First-principles data

According to MACE-MPA-0 (machine-learned potential), Al1 As2 Ga2 Sb1 in Pm has a Hill shear modulus of 28.57 GPa, a Young's modulus (Voigt–Reuss–Hill average) of 73.57 GPa, an isotropic Poisson ratio (VRH) of 0.287, a Vickers hardness (empirical model) of 4.314 GPa, a longitudinal sound speed in the polycrystalline material of 4.488 km s⁻¹ and a v_t (polycrystal) of 2.451 km s⁻¹.
According to PET-OMAD-S (machine-learned potential), L12 Pt3Sn in Pm-3m (-1.5% biaxial strain in the (110) plane) has a V/N of 15.9 Å^3/atom. Measurements on unstrained Pt3Sn (Pm-3m) find a volume of 16.00 Å³/atom (diffraction).
At the PET-MAD-S 1.6 (machine-learned potential) level, ordered Ta0.5Nb0.5C in P-6m2 shows an enthalpy of formation of -0.61 eV per atom.
According to vdW-DF-cx, HfTiNb2O8 in C222 (remark: doubtful) has an electronic DOS in a window of about ±0.4 eV centered on the Fermi energy of 0.486 states/eV per atom and a spin polarization around the Fermi energy of 40.91 %.
According to MACE-MPA-0 (machine-learned potential), Al2 Fe3 Mo3 in R-3m has a lowest optical phonon frequency at Γ (imaginary shown as negative) of 92.61 cm^-1.
According to SevenNet-l3i5 (machine-learned potential), Cd2 Pb1 S3 in Cmmm has a lowest optical phonon frequency at Γ (imaginary shown as negative) of -102.8 cm^-1.
At the r2SCAN level, Li2CSe3 in C2/m (remark: doubtful: it includes the strain energy of another functional's geometry) shows an enthalpy of formation of -0.26 eV per atom.
At the PBE level, Li1 Na1 Nb1 O6 Ta1 in R3 (under biaxial strain of -3% in the (11-20) plane) shows a calculated smallest valence-to-conduction band gap at the same k-point of 3.166 eV.
According to PBE, ordered In0.5Ga0.5Sb in P3m1 has a lowest optical phonon frequency at Γ (imaginary shown as negative) of 58.77 cm^-1.
At the HSE06@PBE level, WMoO6 in Pmm2 (+1% biaxial strain in the (010) plane) shows a calculated bandgap of 1.83 eV.
According to GLLB-SC, zinc aluminate spinel (under biaxial strain of +3% in the (001) plane) has an effective mass of electrons of 0.38 m₀.
At the GW (G0W0 from PBE) level, ZrPdSn in F-43m (-0.75% biaxial strain in the (111) plane) shows a calculated bandgap of 0.67 eV.
According to PBE, a 2D slab of Pt1 S2 Se2 Sn1 has an a of 3.723 Å, a lattice parameter b of 6.425 Å, a nearest-neighbor distance averaged over all atoms of 2.489 Å, a height difference Δz between the highest and lowest atoms of 2.918 Å, a minimum first-shell distance around Se of 2.515 Å and a first-shell Se bond distance (max.) of 2.714 Å.
At the LDA level, ordered AlAs0.5Sb0.5 in R3m (+3% [11-20] uniaxial strain) shows a total energy per atom referenced to zero strain of 6.310 meV per atom and a σ (uniaxial, tension positive) of 2.589 GPa.
At the r2SCAN+rVV10 level, Ta2O5 in Pmm2 (-1% biaxial strain in the (001) plane) shows a calculated bandgap of 2.52 eV. Measurements on unstrained Ta2O5 (phase not stated) find a band gap of 4.2 eV (300 K).
At the PBE level, ordered AlP0.8As0.2 in Imm2 shows a lowest optical phonon frequency at Γ (imaginary shown as negative) of 90.38 cm^-1.
According to PET-OMAD-S (machine-learned potential), As3 Ga1 In4 N8 in P3m1 has a single-crystal elastic constant C44 of 30.56 GPa, an isotropic Poisson ratio (VRH) of 0.403, a longitudinal sound speed in the polycrystalline material of 5.040 km s⁻¹, a v_t (polycrystal) of 2.028 km s⁻¹ and a Debye temperature from elastic constants of 280.7 K.
At the r2SCAN level, Al1 Li1 Si1 in P4/nmm shows an electronic DOS in a window of about ±0.2 eV centered on the Fermi energy of 0.091 states/eV per atom, a Hill shear modulus of 25.33 GPa, a Young's modulus (Voigt–Reuss–Hill average) of 64.72 GPa, a single-crystal elastic constant C11 of 101.2 GPa, a single-crystal elastic constant C12 of 44.22 GPa and a single-crystal elastic constant C13 of 16.07 GPa.
According to RPBE, TiIr3O8 in Cmmm (+1% uniaxial strain along [001]) has an electronic DOS in a window of about ±0.4 eV centered on the Fermi energy of 0.412 states/eV per atom.
At the HSE06@PBE level, Li2TaOF5 in P31 shows a calculated smallest valence-to-conduction band gap at the same k-point of 6.915 eV.
According to MACE-MPA-0 (machine-learned potential), As1 Cd2 In1 O2 in I4/mmm (remark: without LO-TO splitting) has a highest Γ-point phonon frequency of 396 cm^-1.
According to HSEsol, PbAl2ZrO6 in P4/mmm has a calculated smallest valence-to-conduction band gap at the same k-point of 3.892 eV.
According to rSCAN, Fe3Co3Pt2 in Pmmm (+0.75% uniaxial strain along [100]) has a calculated bandgap of 0.00 eV.
According to PBE, CaGaGeH in P3m1 (+2% biaxial strain in the (0001) plane) (remark: doubtful) has an effective mass of electrons of 0.20 m₀.